Calculated properties

PET-MAD, on structures that it relaxed and DFT didn't predicts that a (101)-oriented surface of BaZn<sub>2</sub>Sb<sub>2</sub> in No. 62 (remark: on (101), with the saddle 0.35 eV below the gas) has a H<sub>2</sub>O dissociation barrier starting from the gas-phase molecule, with energies and relaxed structures from a machine-learned interatomic potential of 0.00 eV.
r2SCAN meta-GGA predicts that ZnBe<sub>3</sub>O<sub>4</sub> in No. 121 has a net magnetization of 0.00 μ_B/atom.
r2SCAN meta-GGA predicts that RhSbAs in No. 14 has an atomic volume of 19.8 Å^3/atom.
r2SCAN meta-GGA gives PtTe in P42/mmc an atomic volume of 26.6 Å^3/atom. When PtTe (P63/mmc) is measured, the volume is 19.93 Å³/atom (diffraction).
DFT (PBEsol) gives Y<sub>2</sub>Ir<sub>3</sub>Al in No. 166 a ρ<sub>ph</sub>(300 K) along the highest-conductivity axis, with SOC of 23.32 uOhm cm, a resistivity anisotropy ρ<sub>max</sub>/ρ<sub>min</sub> with SOC of 3.03, a phonon contribution to the resistivity at 77 K (Ziman formula, spin-orbit effects included) of 7.88 uOhm cm, a temperature coefficient of the phonon-limited resistivity at 300 K with spin-orbit coupling of 0.352 % per K, a Drude scattering time τ at 300 K (with SOC) of 10.7 fs and a plasma frequency (PBEsol+SOC) of 3.29 eV.
r2SCAN meta-GGA predicts that zircon-type scandium vanadate (remark: without LO-TO splitting) has a highest-frequency Γ mode without LO–TO splitting of 938 cm⁻¹. In the lab, ScVO4 (I41/amd) shows a highest zone-centre phonon of 914.2 cm⁻¹ (powder, Raman).
strained cells' stresses (r²SCAN) predicts that olivine-type Mg<sub>2</sub>SiS<sub>4</sub> has a longitudinal elastic stiffness given to AMSET of 106 GPa.
r²SCAN+U gives MgNi<sub>9</sub>O<sub>10</sub> in No. 2 (remark: the magnetic order is undecided) a maximum atomic magnetic moment μ<sub>max</sub> of 1.67 Bohr magnetons, a saturation magnetization of 0.13 T and a min(E<sub>non</sub>-FM) − E<sub>FM</sub> of -99 meV per magnetic atom.
r²SCAN+rVV10 predicts that CdBeTe<sub>2</sub> in No. 33 has a κ<sub>L</sub> along the highest-κ direction at 300 K (r2SCAN, BTE) of 6.11 W/m-K and an isotope effect P = κ<sub>pure</sub>/κ<sub>nat</sub> − 1 on the lattice thermal conductivity at 300 K in vdW-corrected r2SCAN of 2.2 %.
r2SCAN meta-GGA predicts that Mg<sub>8</sub>Ga in No. 139 has a lowest principal resistivity ρ<sub>min</sub> at 300 K (phonon scattering only) of 5.85 uOhm cm.
r2SCAN meta-GGA gives LaIr<sub>2</sub>Zn<sub>2</sub> in No. 139 a volumetric mass density of 11.46 g/cm3, a formation energy with respect to competing phases of 78 meV atom⁻¹, an E<sub>coh</sub> per atom of 4.74 eV per atom and a Fermi-level density of states of 0.52 per eV per atom.
r²SCAN+rVV10 predicts that Sn2SiTe6 in C2/c has an atomic volume of 36.3 Å^3/atom.
Boltzmann equation in r²SCAN+U gives mullite-type Mn2O5Y (remark: without scattering by spins) a lattice thermal conductivity anisotropy κ<sub>max</sub>/κ<sub>min</sub> at 300 K (r2SCAN+U, BTE) of 1.71, a minimum over directions of the lattice thermal conductivity κ<sub>l</sub> at 300 K from Boltzmann transport using r2SCAN with a Hubbard U correction of 8.01 W/m-K and a r2SCAN+U direction-averaged lattice thermal conductivity κ<sub>L</sub> at 300 K of 10.92 W/m-K.
Boltzmann equation in r²SCAN+rVV10 predicts that BeCdPb<sub>2</sub>As<sub>4</sub> in No. 121 (remark: without scattering by electrons; metallic, and in good metals electrons carry most of the heat; the lattice part leaves out scattering by electrons, so may be too high) has an anisotropy factor κ<sub>lat</sub>(max)/κ<sub>lat</sub>(min) at T = 300 K from the BTE with the r2SCAN meta-GGA of 1.15, a minimum principal component of κ<sub>ph</sub>(300 K) from the BTE at the r²SCAN level of 8.79 W/m-K and an average lattice thermal conductivity at 300 K (r2SCAN+rVV10) of 9.6 W/m-K.
Boltzmann equation in the hybrid HSE06 gives Mn<sub>2</sub>VO<sub>5</sub> in No. 15 a relative coherence contribution to the lattice thermal conductivity at 300 K (BTE, HSE06) of 25.95 % and a mean phonon Γ/ω (HSE06, 300 K) of 4.8 %.
r2SCAN meta-GGA predicts that Ca<sub>3</sub>Bi<sub>2</sub>V<sub>3</sub>O<sub>14</sub> in No. 2 has an E<sub>f</sub> of -2.52 eV per atom.
r2SCAN meta-GGA predicts that fcc iridium has an incompressibility of 380 GPa. Experimentally, Ir (Fm-3m) has a bulk modulus of 370.37 GPa (cubic, 298 K).
r²SCANh gives ErInO3 in P63cm (remark: 4f moments left out) a net magnetization of 0.00 μ_B/atom.
r²SCAN+U gives Tm<sub>2</sub>CuO<sub>4</sub> in No. 64 a volumetric mass density of 9.20 g/cm3 and a formation energy with respect to competing phases of 27 meV atom⁻¹.
r²SCAN+rVV10 predicts that BaPb<sub>2</sub>Bi<sub>2</sub> in No. 166 has an atomic volume of 37.8 Å^3/atom.
r²SCAN+rVV10 gives Ba<sub>2</sub>SmInSe<sub>5</sub> in No. 36 an E<sub>f</sub> of -1.94 eV per atom.
r2SCAN meta-GGA gives a (112)-oriented surface of ScPt<sub>2</sub>Si in No. 63 an E<sub>vac</sub> − E<sub>F</sub> of 4.57 eV.
G0W0@r²SCAN predicts that CdAlBiTe in No. 160 (start: r²SCAN) has a lowest direct E<sub>g</sub>^QP (G0W0 from r2SCAN) of 0.79 eV and a G₀W₀/r²SCAN gap difference E<sub>g</sub>(direct) − E<sub>g</sub>(fundamental) of 0.00 eV.
r2SCAN meta-GGA gives Hf<sub>4</sub>C<sub>3</sub>N in No. 166 an rms group velocity of electrons at the Fermi energy of 8.55 10⁵ m/s, a plasma energy along the a direction of 5.19 eV, a b-axis plasma energy ħω_p of 5.19 eV and an unscreened plasma frequency along c of 3.59 eV.